First-principles data

With r2SCAN, we obtain for NbLaO₄ (space group P-4m2, tetragonal) a mean atomic volume of 12.6 Å³/atom. As measured, NbLaO4 (C2/c) has a volume of 13.95 Å³/atom (diffraction).

With PBE, we obtain for SnPbSeTe (space group R3m, rhombohedral) an a-axis lattice constant of 4.463 Å, a lattice constant c of 21.95 Å, a theoretical density of 7.006 g/cc and a mean distance to the closest neighbouring atom of 3.099 Å.

With r2SCAN, we obtain for anatase-type ZrO₂ a mean atomic volume of 14.4 Å³/atom. As measured, ZrO2 (P21/c) has a volume of 11.74 Å³/atom (diffraction).

Calculations on Ga₃In₂P₅ (space group R3m, rhombohedral) with GFN1-xTB (tight binding) yield an elastic stiffness coefficient c44 of 29.02 GPa.

Calculations on Cs₂FBr (space group P4/mmm, tetragonal) with PET-MAD-S 1.6 (machine-learned potential) yield a formation energy per atom of -2.42 eV per atom.

Calculations on a sheet of CoBr2 with LDA yield a largest local magnetic moment (spin contribution) of 2.280 Bohr magnetons.

Calculations on GeSi₅ (space group P3m1, trigonal) (uniaxially strained by +2% along [0001]) with HSE06@PBE yield a calculated direct gap Eg,dir of 1.938 eV.

With PBE, we obtain for SiO₂ (space group P1, triclinic) (ε_biax = -2.4% in the (001) plane) (remark: doubtful) a directionally averaged hole effective mass (harmonic mean) of 6.595 m_0.

With revPBE+D3(BJ), we obtain for ZnTe (space group F-43m) a calculated direct gap Eg,dir of 1.407 eV. In experiments on it, the band gap is 2.26 eV (298 K).

Calculations on S (space group R-3, rhombohedral) with r²SCAN+D3(BJ) yield a mean atomic volume of 23.1 Å³/atom. Experimentally, it has a volume of 24.10 Å³/atom (diffraction).

With r2SCAN, we obtain for GeZrO₄ (space group P-4m2, tetragonal) an effective mass of electrons of 0.29 m_0.

With PBE, we obtain for VHf₃B₄ (space group Pm, monoclinic) a D(E) averaged from about 0.2 eV below to about 0.2 eV above EF of 0.467 states/eV per atom.

Calculations on Ga₂InP₃ (space group Cmc2₁, orthorhombic) with PBEsol yield a mean atomic volume of 21.7 Å³/atom.

With LDA, we obtain for AgCuCr2Se4 (space group Cm) (+2% biaxial strain in the (001) plane) a mean atomic volume of 19.0 Å³/atom.

With PBE, we obtain for Li3TaNb2O9 (space group Cm) a calculated direct gap Eg,dir of 3.088 eV.

Calculations on TiZrSr₂O₆ (space group Fm-3m, cubic) with PBEsol yield an a-axis lattice constant of 8.009 Å, a theoretical density of 5.305 g/cc and a mean distance to the closest neighbouring atom of 2.133 Å.